First-principles data

addition reaction MoOCl4 + SiH2Cl2 → Mo(SiH2ClO)Cl5 in the gas phase by ωB97M-V//ωB97X-D3(BJ) (remark: not checked against measurements) => reaction enthalpy ΔHr (298 K) 66.3 kJ mol⁻¹, free enthalpy of reaction ΔrG at 100 °C and 1 bar 126.2 kJ mol⁻¹, free enthalpy of reaction ΔrG at 200 °C and 1 bar 143.5 kJ mol⁻¹, free enthalpy of reaction ΔrG at 300 °C and 1 bar 160.7 kJ mol⁻¹, free enthalpy of reaction ΔrG at 400 °C and 1 bar 177.8 kJ mol⁻¹
a-Al2O3 with F coverage of 7.2 nm⁻², O atom (bonded to C) of intact adsorbed CO, adsorbate coverage of 0.90 per nm² by r2SCAN ΔSCF on r2SCAN+rVV10 geometries (remark: not checked against measurements; one small patch, and a learned potential made the glass; the surface is metastable, as it has a lower form) => initial-state term of ΔEB(O 1s) relative to O attached to C in CO gas 2.29 eV
cubic Cu [Fm-3m, no. 225], random substitution of copper by silicon, 2.9 defects per 100 lattice sites by PBEsol => minimum Si–Si nearest-neighbor distance 2.67 Å, minimum interatomic distance r_min for Si-Cu pairs 2.44 Å, minimum Cu–Cu nearest-neighbor distance 2.48 Å
intact O2 molecule in the interstitial space of amorphous In–Ga–Zn oxide (In/Ga/Zn = 1/1/2), site next to a void, relaxing at q = 0 to triplet O2 with no O–metal bonds by DD-PBE0 (remark: a learned potential made the glass; not checked against measurements, and a related check on crystals missed; one site in one model) => (0/2-) defect level below the bottom of the conduction band 0.76 eV, (0/-) defect level below the bottom of the conduction band 0.71 eV, (-/2-) defect level below the bottom of the conduction band 0.82 eV
PtGe2 [Pnnm], axes c < a < b by r2SCAN => cell length a 5.761 Å, b 6.227 Å, lattice parameter c 2.964 Å [experimental value: a = 5.779, b = 6.197, c = 2.914 Å (diffraction, on the paper's own axes)]
the reaction CH2C(O)CHC(CH2)O* + O* → CH2C(O)CHC(CH)O* + OH* on Co(0001) by optB88-vdW//rev-vdW-DF2 (remark: not checked against measurements) => surface reaction energy ΔE, each adsorbate in its own cell 0.56 eV
(111) surface of silicon with every outermost atom terminated by a single hydrogen atom, etch step (*Si)SiI3 + HF(g) + H2O(g) → *SiH + H2O(g) + SiI3F(g) (HF breaking the last Si-Si back bond, with H2O as the proton's relay), computational cell spanning 1.15 nm² in the surface plane by r2SCAN+rVV10 (remark: its k-points omit Γ, so the gap may be too wide) => E_HOMO − E_vac of the slab before reaction -5.29 eV, lowest unoccupied level of the slab relative to the vacuum level before reaction -3.86 eV, position of the slab's highest occupied electronic level after the step and loss of any gaseous product (vacuum level set to zero) -5.05 eV, vacuum-referenced energy of the slab's lowest unoccupied state after reaction and desorption of any volatile product -3.62 eV
hydrogenated amorphous silicon carbonitride (a-SiCN:H, 39 at.% H, Si36N22C28H54 cell), reaction Si-H + HBr → Si-Br + H2 of one molecule with one Si-H bond, for one typical Si–H bond of length 1.49 Å, with Si bound to 2 H and 2 C and the departing H bound to 1 Si by r2SCAN+rVV10 (remark: this method missed its lab check on reaction energies; the glass is a bond-switching model) => Gibbs energy of reaction ΔrG (25 °C, by-product as a free gas, all partial pressures 1 bar) -0.78 eV, Gibbs energy of reaction ΔrG (400 °C, by-product as a free gas, all partial pressures 1 bar) -0.69 eV, Gibbs energy of reaction ΔrG (900 °C, by-product as a free gas, all partial pressures 1 bar) -0.58 eV